Simulation summary

In experiments on TiO2 (P42/mnm), the volume is 10.41 Å³/atom (diffraction).
Task: estimate the GFN1-xTB (tight binding) result for titanium dioxide-II.
Answer: mean atomic volume 9.2 Å^3/atom

Q: What does DFT-PBEsol give for orthorhombic Sn3HfO8 (space group Cmmm, No. 65) (-1.5% biaxial strain in the (100) plane) (remark: without LO-TO splitting)?
A: The highest phonon wavenumber at q = 0 (without LO–TO splitting) is 789 cm⁻¹.

Q: What does optB88-vdW give for orthorhombic Rb2I3BrF2 (space group Amm2, No. 38) (Amm2 order with 0% unlike pairs)?
A: The me* is 0.38 m_e.

Q: What does DFT-HSE06 give for Fe2NiPtGe8 (space group Immm) (on the lattice of Fe2CoNiGe8)?
A: The computed VBM–CBM gap is 0.00 eV.

Task: estimate the BLYP+D3 result for GeGaPSe (space group P3m1) (remark: without LO-TO splitting).
Answer: highest phonon wavenumber at q = 0 (without LO–TO splitting) 347 cm⁻¹

Q: What does DFT-r2SCAN give for orthorhombic BAlN2 (space group Pca2_1, No. 29)?
A: The density ρ is 3.479 g/cm3, the mean nearest-neighbor separation is 1.666 angstrom, the a-axis lattice constant is 4.810 angstrom, the unit cell dimension b is 5.879 angstrom, the lattice parameter c is 4.444 angstrom and the ⟨d⟩ from the B site to its 4 NNs is 1.602 angstrom.

Task: estimate the PET-OMat-S (machine-learned potential) result for hexagonal NiCoCr6 (space group P-6m2, No. 187).
Answer: E_form 0.25 eV/atom

Q: What does DFT-HSE06 give for monoclinic NbRbCl6 (space group C2/m, No. 12)?
A: The E_form is -1.58 eV/atom.

Task: estimate the DFT-r2SCAN result for orthorhombic Sn3CoAgAu7 (space group Imm2, No. 44) (remark: doubtful).
Answer: density of states within about 0.4 eV of the Fermi energy 0.326 states/eV per atom and spin polarization near the Fermi level -12.18 %

Task: estimate the DFT (LDA) result for trigonal SnC8Si3 (space group P3m1, No. 156) (remark: doubtful: it includes the strain energy of another functional's geometry).
Answer: E_form 0.55 eV/atom

Q: What does DFT-r2SCAN give for Hf3Mn2Pd (space group P4/mmm) (-1% biaxial strain in the (110) plane)?
A: The mean atomic volume is 16.1 Å^3/atom.

Task: estimate the DFT-PBEsol result for trigonal Mo2V (space group P-3m1, No. 164).
Answer: density of states within about 0.2 eV of the Fermi energy 0.565 states/eV per atom, Fermi-surface average of vF 6.338 10⁵ m/s and ΔE (vs. I4/mmm phase) 12.70 meV per atom

Task: estimate the MACE-MPA-0 (machine-learned potential) result for tetragonal Al2Rh3Mo (space group P4/mmm, No. 123).
Answer: lowest optical phonon frequency at Γ (imaginary shown as negative) 91.45 cm⁻¹

Task: estimate the DFT-HSE06 result for tetragonal Sn5Fe (space group I4/mcm, No. 140).
Answer: magnetization M 0.46 μB per atom

Q: What does SCAN give for monoclinic MoPtS4 (space group C2/m, No. 12)?
A: The density of states within about 0.2 eV of the Fermi energy is 0.506 states/eV per atom.

Task: estimate the WC result for tetragonal Mn2LaGeSi (space group I4mm, No. 107) (+1.5% biaxial strain in the (001) plane, other dimensions held).
Answer: magnetization M 0.72 μB per atom